Computed values

| Compound | Space group | System | Theory | Remark | Result | expt. |
|---|---|---|---|---|---|---|
| tetragonal intermetallic Mg2LaZn4(100) slab | I4/mmm, No. 139 | thickness t = 3.5 Å | PBEsol | - | surface formation energy 1.2 J m-2 | - |
| trigonal HfZr3Sn2N2 (hafnium zirconium tin nitride) | P3m1, No. 156 | neutral vacant N site (next to 3 Hf and 3 Zr), periodic cell with 32 atoms | r2SCAN | - | mean outward relaxation of the nearest neighbours around the defect 0.005 angstrom; max. displacement of host atoms 0.031 angstrom | - |
| trigonal intermetallic Mg3La3AuIn2 | P31m, No. 157 | substitutional Al impurity at the In site, 1 out of 12 | PBEsol | - | ΔE_sub 0.5 eV | - |
| hexagonal MnCoGe | P63/mmc | - | r2SCAN | - | DOS within ~0.4 eV of EF 0.467 states/eV per atom; spin polarisation near the Fermi level -8.04 %; maximum local spin moment 3.657 μB | ordered moment = 2.4 μB (hexagonal Ni2In-type, for Mn, NMR) |
| tetragonal LaPt2ZnSi (lanthanum platinum zinc silicide) | P4/nmm, No. 129 | (100) surface plane, thickness t = 8.4 Å | LDA | - | vacuum work function 3.9 eV | - |
| cubic Ti4Ni2O (titanium nickel oxide) | Fd-3m, No. 227 | substitutional Mo impurity at the Ti site (16-fold site), 1 out of 16 | PBEsol | doubtful | net spin magnetic moment per cell 1.726 μB | - |
| hexagonal Ca2Pb3As3O12Br | P63/m, No. 176 | - | HISS | - | computed Eg 5.0 eV | - |
| rhombohedral intermetallic Ni2AuSn4(10-11) slab | R-3m, No. 166 | thickness t = 7.2 Å | r2SCAN+rVV10 | - | DOS within ~0.2 eV of EF 0.400 states/eV per atom | - |
| Ti10Ge3Si3 | P-62m | Ga substituting for Si, 1 in 6 | r2SCAN | - | DOS within ~0.4 eV of EF 0.648 states/eV per atom | - |
| Hf2Te | - | (100) film, about 8 Å thick | HSE06 | - | DOS within ~0.2 eV of EF 0.603 states/eV per atom | - |
| cubic MgS2 (magnesium sulfide) | Pa-3, No. 205 | (001) surface plane, thickness t = 12.1 Å | HSE06 | - | conduction band minimum below the vacuum level 2.6 eV | - |
| Na4In4As3P | P1 | - | HSE06 | - | mean bond length at the As site for 7-fold coordination 2.927 angstrom | - |
| alpha-Na2UO4 | - | - | OFR2 | - | computed max. energy gap near EF 1.909 eV; computed energy of the lowest unoccupied state relative to the highest occupied state 1.909 eV | - |
| MgAs2O6 | P-31m | - | r2SCAN+D3(BJ) | doubtful: it includes the strain energy of another functional's geometry | formation energy -1.9 eV per atom | - |
| monoclinic Ba2SiSSe3 | P21/m, No. 11 | substitutional P impurity at the Se site (site 1 of 2), 16.7% P substitution | HLE17 | - | net spin magnetic moment per cell 1 μB; maximum local spin moment 0.410 μB | - |
| trigonal intermetallic La2Pd6Sn(10-11) slab | P-3m1, No. 164 | thickness t = 3.9 Å | r2SCAN | - | average nearest-neighbor distance 2.687 angstrom; height difference between the highest and lowest nuclei in the film 3.064 angstrom; shortest interatomic contact 2.627 angstrom | - |
| trigonal intermetallic La2Pt3PdSn2 | P3m1, No. 156 | - | AM05 | - | DOS within ~0.2 eV of EF 0.569 states/eV per atom | - |
| CaLaCuSe2Te | Cmcm | As substituting for Te, 1 in 6 | MACE-MPA-0 (machine-learned potential) | - | ΔE_sub 0.5 eV | - |
| orthorhombic LaCuO3 (lanthanum copper oxide) | Ama2, No. 40 | (010) surface plane, thickness t = 19.0 Å | HSE06 | - | surface formation energy 1.0 J m-2 | - |
| MgIn6Sn2 | P-3m1 | - | PBEsol | - | lowest zone-center optical phonon frequency (negative if imaginary) 18.09 cm-1 | - |
| trigonal intermetallic Ru3Ir2Co | P-3m1, No. 164 | - | PBEsol+DMFT | - | max. long-lived d moment (PM state) 0.555 μB; largest equal-time local magnetic moment of any d shell 1.600 μB | - |
| tetragonal intermetallic Ta5VPt2 | P-4m2, No. 115 | substitutional Cu impurity at the Pt site, 1 out of 8 | r2SCAN | - | ΔE_sub 2.2 eV | - |
| monoclinic CdZn3O4 (cadmium zinc oxide) | P21, No. 4 | substitutional As impurity at the O site (site 1 of 4), 1 out of 16 | HSE06 | doubtful | computed max. energy gap near EF 0.787 eV | CdZn3O4 (alloy, P63mc): band gap = 2.46 eV (film, near-band-edge luminescence) |
| tetragonal intermetallic Ru2Al3 | I4/mmm, No. 139 | substitutional Ta impurity at the Ru site, 1 out of 10 | rev-vdW-DF2 | - | DOS within ~0.4 eV of EF 0.297 states/eV per atom | - |
| hexagonal intermetallic Co5Cu(11-20) slab | P-6m2, No. 187 | thickness t = 4.9 Å | PBEsol | - | net magnetic moment μ 1.5 μ_B/atom | - |
| zircon-type ZrSiO4 | - | substitutional Ir impurity at the Zr site, 1 out of 6 | PBEsol+SOC | doubtful: the moment doesn't fit the electron count, so bands are partly filled on this k-mesh | net spin magnetic moment per cell 0.867 μB; maximum local spin moment 0.556 μB; maximum magnitude of the site-projected orbital moment 0.338 μB | - |
| monoclinic Sn2S3Te | Pm, No. 6 | substitutional Ge impurity at the Sn site (site 2 of 4), 1 out of 8 | rev-vdW-DF2 | - | DOS within ~0.4 eV of EF 0.208 states/eV per atom | - |
| rock-salt InP | Fm-3m | Fe substituting for In, 25% Fe | LDA | - | DOS within ~0.4 eV of EF 0.727 states/eV per atom; spin polarisation near the Fermi level -33.27 %; net spin magnetic moment per cell 3.061 μB; maximum local spin moment 2.683 μB | - |
| orthorhombic ZrSnS2Se2 | Pmn21, No. 31 | 2D sheet, 1 ML | MS-B86bl | - | valence band maximum below the vacuum level 6.2 eV | - |
| Ag4Cu5 | P3m1 | Au substituting for Ag (site 3 of 4), 25% Au | PBEsol | - | DOS within ~0.4 eV of EF 0.291 states/eV per atom | - |
| Cs2IrClBr5 | I4mm | neutral Cs vacancy, 36-atom cell, from the pure elements | MS-B86bl | doubtful: it includes the strain energy of another functional's geometry | E_f 4.4 eV | - |
| WAs2 | Cmc21 | (010) surface, 11.7 Å film | PBEsol | - | vacuum work function 4.8 eV | - |